Computed values

H2ZrTeO6 [R-3] by HSE06@PBE → calculated electronic band gap 4.62 eV
ordered CuGa1.5Al1.5 [P-4m2], on the lattice of Ag2Ga3Al3 by DFT-PBEsol → calculated electronic band gap 0.00 eV
Ti3Co3Ge2Si [P-6], +2% biaxial strain in the (0001) plane by SCAN → calculated electronic band gap 0.00 eV
NbCo3Li2O8 [R-3m] by PW91 → calculated electronic band gap 0.87 eV
FeSi-type OsSi [P213] by DFT-PBEsol → calculated electronic band gap 0.49 eV [experimental value: band gap 0.34 eV (cubic FeSi type, 300 K)]
Li2NbAsO6 [R-3] by HSE06@PBE → calculated electronic band gap 4.08 eV
Ga4Te2SeS [P3m1] by r2SCAN+rVV10 → calculated electronic band gap 0.52 eV
GaIn2P3 [Imm2], +1.6% uniaxial strain along [010] by HSE06@PBE → calculated electronic band gap 1.54 eV
SrTiO3 [Amm2], -1% biaxial strain in the (010) plane by GW (G₀W₀@PBEsol) → calculated electronic band gap 3.62 eV [experimental value: unstrained SrTiO3 (cubic perovskite): band gap 3.25 eV (indirect)]
Sr2HfZrO6 [Fm-3m], at 10 GPa by mBJ → calculated electronic band gap 4.90 eV
hexagonal La2O3 [P-3m1], -3% biaxial strain in the (0001) plane by DFT-PBEsol → calculated electronic band gap 3.65 eV [experimental value: unstrained La2O3 (P-3m1): band gap 5.5 eV]
ZrHfCN [P2/m], started as P2/m (form 1) by DFT-PBEsol → calculated electronic band gap 0.00 eV
Sn2ZnMgO6 [R3], +3.6% biaxial strain in the (0001) plane by LAK → calculated electronic band gap 2.42 eV
Sn3ZrS8, 2D sheet, +1.5% uniaxial strain in its plane, at right angles to a shortest lattice vector, other dimensions held by DFT-PBE → calculated electronic band gap 0.70 eV
LiBiHfTiO6 [F-43m], at 12 GPa by DFT (LDA) → calculated electronic band gap 1.41 eV
ordered KCl0.5Br0.5 [R-3m], +3% uniaxial strain along [11-20] by GLLB-SC → calculated electronic band gap 8.73 eV
cubic barium fluoride [Fm-3m], -2% biaxial strain in the (110) plane by HSE06@PBE → calculated electronic band gap 8.70 eV [experimental value: unstrained BaF2 (Fm-3m): band gap 10.6 eV (probably a direct gap, at 298 K, by two-photon absorption)]
B1 cesium bromide by WC → calculated electronic band gap 4.60 eV [experimental value: CsBr (CsCl type, Pm-3m): band gap 7.3 eV (mostly low-temperature values)]
NbFeS4 [P-6m2], +4.5% biaxial strain in the (0001) plane, other dimensions held by rev-vdW-DF2 → calculated electronic band gap 0.00 eV
AlGaS3 [Cc] by DFT-r2SCAN → calculated electronic band gap 2.78 eV
GeBi2Te4, 2D sheet by HSE06@PBE → calculated electronic band gap 1.38 eV
BaSrTi2O6 [R3m], -1% biaxial strain in the (0001) plane by DFT-PBEsol → calculated electronic band gap 1.99 eV [experimental value: Ba0.5Sr0.5TiO3 (alloy, Pm-3m): optical gap 3.2 eV (film, spin-coated at 8000 rpm on Si, annealed at 850 C, Tauc plot from reflectance)]
NaNbO3 (sodium niobate) [P4mm] by AM05 → calculated electronic band gap 1.70 eV [experimental value: NaNbO3 (Pbcm): optical gap 3.5 eV (at an unstated temperature, by electron energy-loss spectroscopy, on a polycrystal)]
W2TaTi [Pmmm] by DFT-PBEsol → calculated electronic band gap 0.00 eV